Computed values

Within PBEsol, CuSO<sub>4</sub> (Pmn2<sub>1</sub>) is found to have a net moment of 0.1 μB/atom.

Within PBEsol, SiO2 (P6222) (-4.5% uniaxial strain along [1-100], other dimensions held) is found to have a mean distance to the nearest neighbour of 1.601 Å, a shortest distance from O to its first shell of neighbours of 1.600 Å and a longest distance from O to its first shell of neighbours of 1.605 Å.

SrCaSn<sub>2</sub>O<sub>6</sub> (P4/mmm) was studied in SevenNet-0 (machine-learned potential), where its lowest optical phonon at the zone centre (negative if imaginary) equals -121.7 cm⁻¹.

Pd<sub>3</sub>Ir (Pm-3m) was studied in PBEsol, where its volume equals 14 Å³/atom.

Within PET-OMat-S (machine-learned potential), La<sub>2</sub>Ru<sub>2</sub>I (P6<sub>3</sub>/mmc) is found to have an energy of formation of -0.6 eV/atom.

cubic double perovskite ScPb<sub>2</sub>SbO<sub>6</sub> was studied in LDA, where its mean electron mass equals 0.28 m_e.

MnIr<sub>2</sub>Au (Pmm2) was studied in PBEsol (remark: not the ground state), where its net moment equals 0.8 μB/atom.

Within r²SCAN, AlN (Fm-3m) (-3% equibiaxial strain in (110)) is found to have a lowest optical phonon at the zone centre (negative if imaginary) of 486.5 cm⁻¹.

AlGa<sub>5</sub>N<sub>6</sub> (Cm) was studied in PBE, where its hole mass (harmonic mean over directions) equals 0.471 m_e.

Within PET-OMat-S (machine-learned potential), Co3SeSn2Te (R3m) (-4.5% biaxial strain in the (10-10) plane) is found to have a volume of 17 Å³/atom.

Within PBEsol, In5Sb4Bi (Imm2) (+1.5% biaxial strain in the (001) plane) is found to have an energy relative to the unstrained cell of 2.524 meV/atom and a mean in-plane stress, positive in tension of 0.768 GPa.

Within r²SCAN, In2Si2O7 (Fd-3m) (at 6 GPa) is found to have a mean electron mass of 0.31 m_e.

Within PW91, ZrSiS<sub>4</sub> (Cmmm) is found to have a volume of 20 Å³/atom.

Within LDA, BaSnCO (P3m1) (P = 3 GPa) is found to have a calculated smallest direct gap of 0.708 eV.

Al<sub>3</sub>PAsSb (P3m1) was studied in PBE, where its calculated smallest direct gap equals 0.745 eV.

Within SevenNet-0 (machine-learned potential), Ta<sub>2</sub>NbN<sub>3</sub> (P3) is found to have a shear modulus (Hill average) of 80.52 GPa, a Young's modulus (Hill average) of 221.2 GPa, an elastic constant C11 of 344.8 GPa, an elastic constant C12 of 245.3 GPa, an elastic constant C13 of 234.6 GPa and an elastic constant C33 of 558.7 GPa.

ordered InP<sub>0.5</sub>As<sub>0.5</sub> (P-4m2) was studied in PW91, where its calculated band gap equals 0.0 eV.

Within PBEsol, HfZrCN (Pm) (uniaxial strain ∥ [010]: +2%) is found to have a volume of 12 Å³/atom.

Within HSE06, double perovskite CuO6Sr2Te is found to have a largest spin moment on one atom of 0.770 μB. Experiment gives it an ordered moment of 0.69 μB (for Cu, at 1.5 K, by neutron diffraction).

Within PBEsol, Zr<sub>4</sub>NbN<sub>5</sub> (R-3m) is found to have an energy of formation of -1.8 eV/atom.

ScZn2 (P6/mmm) (at 3 GPa) was studied in SevenNet-0 (machine-learned potential) (remark: without LO-TO splitting), where its top optical phonon equals 192 cm-1.

Within LDA, ordered Hf<sub>0.375</sub>Ti<sub>0.625</sub>Si (Pmm2) is found to have a volume of 15 Å³/atom.

Within LAK, KLiTa2O6 (R32) (at 4.5 GPa) is found to have a calculated band gap of 3.4 eV.

ScAlAs<sub>2</sub> (I4<sub>1</sub>/amd) was studied in r²SCAN, where its density of states within about 0.2 eV of the Fermi level equals 0.112 states/eV per atom.